Computed values

Experimentally, TaIr (Pmma) has a volume of 15.47 Å³/atom (diffraction).
Task: estimate the HSE06 result for TaIr (space group No. 65).
Answer: cell volume per atom 15.9 Å3/atom

Q: What does r²SCAN give for Cs2AuAs (space group No. 63) (under an applied pressure of 2 GPa) (remark: doubtful)?
A: The average high-frequency dielectric constant is 6.805 and the direction-averaged n(0) is 2.609.

Measurements on unstrained InTe (Fm-3m) find a volume of 29.22 Å³/atom (diffraction).
Task: estimate the HSE06 result for InTe (space group Fm-3m) (+2.4% biaxial strain in the (111) plane) (remark: doubtful: the k-mesh, or the interpolation on it, may be too coarse).
Answer: cell volume per atom 30.4 Å3/atom

Q: What does HISS give for Sn4S7O (space group No. 1)?
A: The calculated band-gap energy is 3.37 eV.

Task: estimate the HSEsol result for HfNb2Mo3 (space group No. 65).
Answer: calculated band-gap energy 0.00 eV

Task: estimate the r²SCAN result for SnZrCl6 (space group No. 148) (ε_[0001] = +1.6%, uniaxial) (remark: without LO-TO splitting).
Answer: highest Γ-point phonon frequency 323 cm⁻¹

Task: estimate the rev-vdW-DF2 result for Sb4Se3 (space group No. 166) (ε_[1-100] = +2%, uniaxial) (remark: without LO-TO splitting).
Answer: highest Γ-point phonon frequency 183 cm⁻¹

Q: What does SG4 give for SnSbAs2 (space group Cm)?
A: The N(E) within ~0.2 eV of EF is 0.461 states/eV per atom and the ⟨vF⟩ is 9.080 10⁵ m/s.

Q: What does MACE-MPA-0 (machine-learned potential) give for YLuNb2O8 (space group No. 8)?
A: The cell volume per atom is 15.6 Å3/atom.

Task: estimate the PBEsol result for full-Heusler MnRh2Sb (space group Fm-3m) (remark: without LO-TO splitting).
Answer: highest Γ-point phonon frequency 205 cm⁻¹

Q: What does PBEsol give for Bi2PbSnO6 (space group No. 148)?
A: The cell volume per atom is 16.2 Å3/atom.

Task: estimate the PBEsol result for Ga6P2As3Sb (space group No. 115) (remark: without LO-TO splitting).
Answer: highest Γ-point phonon frequency 351 cm⁻¹

Q: What does HSE06 give for PtIrSi (space group P4/nmm)?
A: The cell volume per atom is 14.8 Å3/atom.

Task: estimate the PBEsol result for Zn2SnGe2O8 (space group No. 12).
Answer: E_f -1.60 eV per atom

Task: estimate the GW (G₀W₀@r²SCAN) result for Al4Te4BrClI2 (space group No. 1).
Answer: calculated band-gap energy 3.54 eV

Q: What does PET-MAD-S 1.6 (machine-learned potential) give for MgZnO2 (space group I41/amd) (-2.4% uniaxial strain along [001])?
A: The strain energy per atom is 3.293 meV per atom and the uniaxial tensile stress (negative in compression) is -4.813 GPa.

Task: estimate the HSE06 result for CaInGe (space group C2/m) (on the lattice of SrInGe).
Answer: N(E) within ~0.2 eV of EF 0.235 states/eV per atom

Q: What does PET-OMat-S (machine-learned potential) give for LiCuIn2Te2Se2 (space group No. 42)?
A: The transverse elastic wave velocity in the polycrystal is 1.797 km/s and the Debye temperature from elastic constants is 194.3 K.

Task: estimate the rMS-RPBEl result for Cs2NaZnF6 (space group No. 225).
Answer: E_f -2.22 eV per atom

Task: estimate the HISS+SOC result for HfPt3S8 (space group No. 164) (under biaxial strain of -1.5% in the (0001) plane).
Answer: calculated band-gap energy 1.35 eV

Q: What does PBEsol give for InGaAsBi (space group No. 115) (in the InGaAsSb lattice)?
A: The calculated band-gap energy is 0.00 eV.

Q: What does PBEsol give for LuYRu2Si2 (space group No. 99)?
A: The cell volume per atom is 18.3 Å3/atom.

Task: estimate the LDA result for TiPd5Zn (space group No. 123).
Answer: E_f -0.47 eV per atom

Task: estimate the HSE06 result for MgCd3In2Bi2 (space group No. 69).
Answer: N(E) within ~0.4 eV of EF 0.352 states/eV per atom